DFT results

When Al3GaHf8S2 (space group #1) is calculated with DFT-r2SCAN, the volume is 19.0 Å³ per atom.
We ran DFT-r2SCAN on MoO6Ta2 (space group #12) and found that its volume is 11.8 Å³ per atom.
We ran rev-vdW-DF2 on aluminum monoselenide (AlSe) (space group #8) and found that its volume is 25.1 Å³ per atom.
When Hf3Pt (space group #223) is calculated with BEEF-vdW, the volume is 19.8 Å³ per atom.
When BiSc5Se4 (space group #71) is calculated with DFT-r2SCAN, the volume is 21.7 Å³ per atom.
When MgY2Rh3 (space group P-3m1) is calculated with DFT-r2SCAN, the volume is 18.3 Å³ per atom.
We ran PET-OMat-S (machine-learned potential) on Co2NiW (space group #139) and found that its volume is 11.8 Å³ per atom.
We ran DFT-PBEsol on As3In5SnTe (space group #1) and found that its volume is 31.1 Å³ per atom.
We ran r2SCAN+SOC on Cu2SnTe3 (space group #44) and found that its volume is 28.8 Å³ per atom.
When AlAuS2 (space group #12) is calculated with DFT-PBEsol, the volume is 19.1 Å³ per atom.
When AgGa2LiS4 (space group #82) is calculated with PET-OMAD-S+D3(BJ) (machine-learned potential), the volume is 19.6 Å³ per atom.
When GeMn5 (space group #65) is calculated with DFT-PBEsol (remark: doubtful), the volume is 11.1 Å³ per atom.
When AsPdY (space group #62) is calculated with MS0, the volume is 18.9 Å³ per atom.
When Zn2GeO4 (R-3) is measured, the volume is 13.41 Å³/atom (diffraction). We ran SevenNet-l3i5 (machine-learned potential) on phenacite-type zinc germanate and found that its volume is 13.9 Å³ per atom.
When Ge5Se3SnTe3 (space group #8) is calculated with DFT-PBEsol, the volume is 24.7 Å³ per atom.
When MoNi2V4W (space group #65) is calculated with DFT-r2SCAN, the volume is 13.2 Å³ per atom.
We ran DFT-r2SCAN on ordered Mg1.5Cd0.5Ge (space group #224) and found that its volume is 21.8 Å³ per atom.
In the lab, CuK2Se4V (Fddd) shows a volume of 27.39 Å³/atom (293 K, diffraction). When CuK2Se4V (space group #70) is calculated with DFT-r2SCAN, the volume is 27.7 Å³ per atom.
We ran N12 on Al4HgSb4Te (space group #8) and found that its volume is 29.8 Å³ per atom.
We ran DFT-PBEsol on I2PSbSr4 (space group #10) and found that its volume is 36.0 Å³ per atom.
We ran DFT-PBEsol on Hf2Se3 (space group #11) and found that its volume is 22.0 Å³ per atom.
When PbSiCSn (space group C2) is calculated with DFT-PBEsol (remark: doubtful: it relaxed to a cell whose proportions differ from the given one's by over 8%), the volume is 20.8 Å³ per atom.
When Hf2MoS4Te4W (space group #8) is calculated with rev-vdW-DF2, the volume is 23.3 Å³ per atom.
When AgBaGaZn2 (space group #5) is calculated with DFT-r2SCAN, the volume is 22.6 Å³ per atom.